Computed values

At the vdW-DF3-opt2 level, Sn3S4Te2 (space group P3m1, #156) shows a volume of 25.6 Å3/atom.

At the r2SCAN level, V2Pd (space group P4/nmm, #129) shows a length of lattice vector a of 2.971 Å, a lattice parameter c of 9.384 Å, a theoretical density of 8.353 g cm⁻³, an average nearest-neighbour interatomic distance of 2.569 Å, a distance from palladium to the closest atom in its first coordination shell of 2.582 Å and a maximum first-shell Pd–neighbour separation r_max of 2.986 Å.

According to optPBE-vdW, C3S2 (space group Cmce, #64) (under 1 GPa pressure) (remark: without LO-TO splitting) has a highest optical phonon frequency at Γ of 2138 cm^-1.

At the rev-vdW-DF2 level, RbTlCuAuI4 (space group C2) shows a bulk modulus K of 12 GPa.

According to r2SCAN+D3(BJ), ordered GeS0.5Te1.5 (space group Cm, #8) ((001) biaxial strain, ε_∥ = +1.6%, ε_⊥ = 0) (remark: doubtful: a control may not isolate what it is meant to, or may not be quite as described; without LO-TO splitting) has a highest optical phonon frequency at Γ of 379 cm^-1.

According to HSE06, GaBNP (space group P3m1, #156) has a formation enthalpy of -0.07 eV atom⁻¹.

At the LDA level, Ba2Ag2S2Se (space group C2/m, #12) ((001) plane strained biaxially by +1.5%) shows a volume of 27.2 Å3/atom.

According to HSE12, K4Be4AsP3 (space group Imm2, #44) has a lowest ω_opt(Γ) (< 0 if imaginary) of 80.25 cm^-1.

According to r2SCAN, GaSb (space group P42/mnm, #136) has a volume of 30.5 Å3/atom.

According to optB88-vdW, RhCu2Al (space group P4mm) has a volume of 12.9 Å3/atom.

At the r2SCAN+D3(BJ)-ATM level, RuAl3 (space group P42/mnm, #136) shows a formation enthalpy of -0.50 eV atom⁻¹.

At the HSE06 level, Nb11Ni (space group Immm, #71) shows a formation enthalpy of 0.01 eV atom⁻¹.

At the r2SCAN level, CaHfGeO5 (space group C2/c, #15) ((001) plane strained biaxially by +3%) (remark: without LO-TO splitting) shows a highest optical phonon frequency at Γ of 854 cm^-1.

According to SevenNet-0 (machine-learned potential), Mo2PtAg (space group Pmm2, #25) has a Voigt–Reuss–Hill shear modulus of 36.93 GPa, a VRH-averaged elastic modulus E of 105.2 GPa, an isotropic Poisson ratio (VRH) of 0.424, a longitudinal wave speed c_L in a polycrystal of 4.634 km s⁻¹, a transverse sound velocity v_t of the polycrystalline aggregate of 1.687 km s⁻¹ and a Debye temperature (elastic) of 227.2 K.

At the HSE12s level, La2Pd2PBiO2 (space group P4mm, #99) (under 5 GPa pressure) shows a volume of 18.5 Å3/atom.

At the HSE06 level, ZrIrCuIn (space group F-43m, #216) shows a volume of 16.9 Å3/atom.

At the SevenNet-0 (machine-learned potential) level, Pd6Au2Zn3Cd (space group I4mm, #107) (remark: doubtful: it relaxed to a cell whose proportions differ from the given one's by over 8%) shows a formation enthalpy of -0.39 eV atom⁻¹.

According to HSE06, MgZn5O6 (space group C222, #21) has a computed band gap of 2.83 eV.

At the MACE-MPA-0 (machine-learned potential) level, LaSeO (space group Cmce) shows a volume of 21.0 Å3/atom.

According to OFR2, NaBaBO3 (space group C2/m, #12) has a volume of 13.2 Å3/atom. In the lab, it shows a volume of 13.52 Å³/atom (296 K, diffraction).

According to LDA, MgZr2Ti (space group P4/mmm, #123) has an electronic density of states near the Fermi level (within about 0.2 eV) of 0.848 states/eV per atom.

At the TM level, W3Al4 (space group I4/mmm, #139) shows a computed band gap of 0.00 eV.

At the SevenNet-l3i5 (machine-learned potential) level, TiRuAl4 (space group Cmmm, #65) shows a bulk modulus K of 108 GPa.

According to r2SCAN, TiInSeS (space group R3m, #160) has an electronic density of states near the Fermi level (within about 0.2 eV) of 0.537 states/eV per atom, a Fermi velocity averaged over the Fermi surface of 4.187 10⁵ m/s, a Drude plasma energy ħω_p averaged over directions of 3.600 eV, a Drude plasma frequency for light polarized in the basal plane of 4.258 eV, a Drude plasma frequency for light polarized along c of 1.617 eV and a mean ρ_0 × λ over crystal directions of 18.53 10⁻¹⁶ Ω m².